First-principles data

Formula & Symmetry & experimental value & Method & Remark & Theoretical band gap [eV] \\
\hline
MnTi3O6 & P1 & - & r²SCAN+U & - & 0.7 \\
monoclinic N₆Th₃Y₂ & C2/m, No. 12 & - & DFT-r2SCAN & - & 1.6 \\
Al₂MnO₄ spinel & Fd3̄m, No. 227 & - & r²SCAN+U+rVV10 & - & 3.7 \\
triclinic CsS₃Se₃ & P1̄, No. 2 & - & r²SCAN+rVV10 & - & 1.1 \\
Cu3P4S3I3 & Pnma & - & DD-r²SCANH with r²SCAN's spin-orbit coupling & - & 2.7 \\
cubic InPt & Pm3̄m, No. 221 & - & DFT-r2SCAN & - & 0.0 \\
CsLi11Nb12O24 & P-3 & - & DFT-HSE06 & - & 0.8 \\
half-Heusler NiSbSc & - & band gap = 0.38 eV (Arrhenius fit of resistivity) & DFT-HSE06 & - & 0.4 \\
tetragonal Li₂O₄W & I4̄, No. 82 & Li2O4W (R-3): optical gap = 4.1 eV (direct-transition Tauc fit, Kubelka-Munk Tauc plot) & DFT-HSE06 & - & 6.5 \\
orthorhombic AlAs₂K₂Na & Ibam, No. 72 & - & DFT-HSE06 & - & 1.9 \\
trigonal GdLaO₃ & P3m1, No. 156 & - & DFT-HSE06 & - & 5.3 \\
CsAgTe & P213 & - & DFT-HSE06 & - & 1.9 \\
monoclinic Ba₂₂O₃₉Rb₂Si₈ & P2/m, No. 10 & - & DFT-HSE06 & - & 4.0 \\
monoclinic BaK₂O₄Ra₂ & C2/m, No. 12 & - & DFT-r2SCAN & - & 1.6 \\
monoclinic BiNa₃O₄ & P2/c, No. 13 & band gap = 2.61 eV (monoclinic, powder) & DFT-HSE06 & - & 2.7 \\
Ba2Cu2ThS5 & C2/m & band gap = 1.86 eV (single crystal, single-crystal optical measurement) & DD-r²SCANH with spin-orbit coupling & - & 2.0 \\
cubic ordered CdTe₀.₂₅Se₀.₇₅ & P4̄3m, No. 215 & - & HSE06+D3 & - & 1.5 \\
chalcopyrite ZnSnP2 & I-42d & band gap = 1.6 eV (chalcopyrite, direct, approximate value) & DFT-HSE06 & - & 1.7 \\
Cd30SnSe16S16 & Cm & - & DFT-HSE06 & - & 1.4 \\
RbInO2 & P3121 & - & r²SCAN+rVV10 & - & 2.2 \\
BaMg3Ga2Ge2O10Cl2 & P-1 & - & DFT-HSE06 & - & 5.6 \\
hexagonal HoOPZn & P6₃mc, No. 186 & - & DFT-HSE06 & 4f levels left out & 1.6 \\
Ba2BiRhO5 & Cmcm & - & DFT-HSE06 & - & 1.0 \\
monoclinic S₄SiSr₂ & P2₁/m, No. 11 & optical gap = 4.35 eV (roughly, the onset of absorption, at an unstated temperature, by diffuse reflectance, on a powder) & GW (G0W0@r²SCAN) & - & 4.8 \\
Au8In7SnSe16 & P-4 & - & HSEsol & - & 1.4 \\
cubic Ba₂GeO₆Ti & Fm3̄m, No. 225 & - & DFT-HSE06 & - & 4.2 \\
orthorhombic Hf₂O₆Ti & Pbcn, No. 60 & - & DFT-HSE06 & - & 5.1 \\
triclinic Al₄Cd₃Se₁₂Zn₄ & P1, No. 1 & - & r²SCANh & - & 2.9 \\
trigonal Al₂N₃Ti₄ & P3̄m1, No. 164 & - & DFT-r2SCAN & - & 0.0 \\
CdAl4As2Se4 & C222 & - & G0W0 with spin-orbit coupling & - & 2.8 \\
tetragonal Ba₃O₅Sn & I4/mcm, No. 140 & - & DFT-r2SCAN & - & 1.9 \\
tetragonal BiNbNi₄ & P4/nmm, No. 129 & - & DFT-r2SCAN & - & 0.0 \\